Calculated properties

[HSE06@PBE] W4S7Te (Cm), +1.6% axial strain in the [100] direction: computed smallest direct gap = 1.992 eV
[DFT-LDA] rutile SnO2, +1% biaxial strain parallel to (001): computed smallest direct gap = 0.510 eV [experimental value: unstrained SnO2 (P42/mnm): band gap = 3.5 eV (approximate)]
[PBEsol+D3] CaSi6N8 (Imm2): computed smallest direct gap = 3.485 eV
[GW (G₀W₀@PBE)] WO3 (Pm-3m), +1.5% uniaxial strain along [111]: computed smallest direct gap = 1.961 eV [experimental value: unstrained WO3 (P21/c): smallest direct gap = 3.5 eV (direct optical gap, photoelectrochemical)]
[PBEsol+U] Ba2SrTi3O9 (Amm2): computed smallest direct gap = 2.678 eV
[r2SCAN meta-GGA] Sr3ZrHf2O9 (P4/mmm), ε_biax = +3% in the (001) plane, all other strains zero: computed smallest direct gap = 4.149 eV
[DFT (PBE)] YSc2N3 (P2_1/m) (remark: doubtful: the gap is so narrow that the bands may be crossed or inverted): computed smallest direct gap = 0.050 eV
[HSE06@PBE] Y2TaNbO8 (P-4m2), -1.5% biaxial strain parallel to (100): computed smallest direct gap = 4.316 eV
[DFT (PBE)] orthorhombic MgSiN2 (Pna21), -1.2% biaxial strain in the (010) plane: computed smallest direct gap = 4.441 eV [experimental value: MgSiN2 (Pna21): smallest direct gap = 6.35 eV (film, optical transmittance)]
[HSE06@PBE] Sn3PtS8 (R-3m), +1.6% biaxial strain in the (0001) plane, other dimensions held: computed smallest direct gap = 1.835 eV
[HSE06@PBE] Ca2HfSnO6 (Fm-3m): computed smallest direct gap = 5.443 eV
[r2SCANh] Ba2TiSnO6 (Pmm2), -1.5% biaxial strain parallel to (001): computed smallest direct gap = 3.937 eV
[PBE0@PBE] SiO2 (P6_222), -0.5% biaxial strain parallel to (0001): computed smallest direct gap = 8.381 eV [experimental value: unstrained SiO2 (P42/mnm): optical gap = 8.75 eV (single crystal, 290 K, optical absorption threshold)]
[HSE06 hybrid DFT] Sn4S2TeSe (Pm), 6 GPa: computed smallest direct gap = 0.790 eV
[GW (G₀W₀@PBE)] CaCd2Sb2 (P-3m1) (remark: doubtful: the step to a band edge, which was taken from another method's bands, may not hold here): computed smallest direct gap = 0.593 eV
[HSE06 hybrid DFT] PbGeSSe (Pmn2_1) (remark: doubtful: the step to a band edge, which was taken from another method's bands, may not hold here): computed smallest direct gap = 0.704 eV